Simulation summary

PET-OMAD-S (machine-learned potential) run on rhombohedral MgCdTe2 (R3m, rhombohedral) finished: mean atomic volume = 33.8 Å^3/atom
SevenNet-l3i5 (machine-learned potential) run on tetragonal SnWO4 (I4_1md, tetragonal) finished: mean atomic volume = 12.5 Å^3/atom [experiment: SnWO4 (Pnna): volume 13.65 Å³/atom (diffraction)]
DFT-PBEsol run on tetragonal MgZnO2 (P4/mmm, tetragonal) finished: mean atomic volume = 9.6 Å^3/atom
DFT (LDA) run on monoclinic BPS2O2 (C2, monoclinic) finished: mean atomic volume = 14.3 Å^3/atom
DFT-PBEsol run on In2GaP3 (I-4m2) finished: mean atomic volume = 23.5 Å^3/atom
MACE-MPA-0 (machine-learned potential) run on orthorhombic ZrScAgHg5 (Amm2, orthorhombic) finished: mean atomic volume = 21.6 Å^3/atom
DFT-PBE run on tetragonal Zr4CuHg (P4/mmm, tetragonal) finished: mean atomic volume = 21.0 Å^3/atom
DFT-PBEsol run on ScPO4 (I-4) finished: mean atomic volume = 21.6 Å^3/atom [experiment: ScPO4 (I41/amd): volume 10.43 Å³/atom (diffraction)]